Formula; Symmetry; Functional; Remark; Result; measured
ordered Hf0.5Zr0.5Ge2; P-1; BEEF-vdW; -; energy of formation -0.48 eV per atom; -
solid solution of 10 mol% CdTe in ZnTe, P-doped at a level of 10^18.13 cm⁻³, grown under hydrogen (10^0 bar, 750 °C, anion share 0.6) and thermally annealed at 400 °C; -; HSE (33% exchange) with PBEsol spin-orbit shift; -; acceptor level 0.0452 eV; -
Th(NH2)N(101) slab; P2_1; r2SCAN+rVV10; perhaps lowered by a distortion; surface energy 0.63 J/m²; -
AlMoReO8; P3m1; LDA; -; energy of formation -2.29 eV per atom; -
NpAuPb; F-43m; r2SCAN; -; net moment 0.00 μB per atom; -
yttrium chloride (YCl3); Cmcm; HSE06; -; calculated least direct gap 4.98 eV; -
TiC-gated stack of 1.8-nm-thick HfO2 on 0.7-nm-thick SiO2 containing 3 oxygen-plane N, 4 contact-plane Hf and 2 second-plane N; -; PBEsol; -; work of separation 8.41 J/m²; -
Zr3RhIr2Sn3; P-6; r2SCAN; -; energy of formation -0.81 eV per atom; -
LaPd3B; Pm-3m; r2SCAN; -; energy of formation -0.56 eV per atom; -
Na2TiF6; P-31m; r2SCAN; -; volume 12.7 Å³ per atom; Na2TiF6 (P-3m1): volume = 13.93 Å³/atom (diffraction)
fourfold-coordinated N adjacent to Sn and Nb in HfO2 at Δμ(O) = −3 eV; -; VASP (PBEsol, Makov-Payne); -; "depth of the first electron 0.701 eV; optical depth of the first electron 1.32 eV; correlation energy U 0.371 eV; binding energy 0.946 eV"; -
ZnBeS2; R3m; an optimally tuned hybrid (PBE-based, with a spin-orbit correction); -; calculated excess of the least direct gap over the band gap, by the optimally tuned hybrid 0.71 eV; -
silver sulfide bromide (Ag3SBr); Fmm2; PBEsol; -; net moment 0.00 μB per atom; -
Ac2BiTe; I4_1/amd; r2SCAN; -; "density 8.33 g/cm³; energy above competing phases -5 meV/atom; cohesive energy 4.46 eV/atom; states at Fermi level 0.42 per eV per atom"; -
Na2PdAs2; Cmcm; HSE06; -; calculated band gap 0.88 eV; -
CuBe2O2F; R-3m; r2SCAN; -; "density 4.37 g/cm³; energy above competing phases 24 meV/atom; cohesive energy 5.48 eV/atom"; -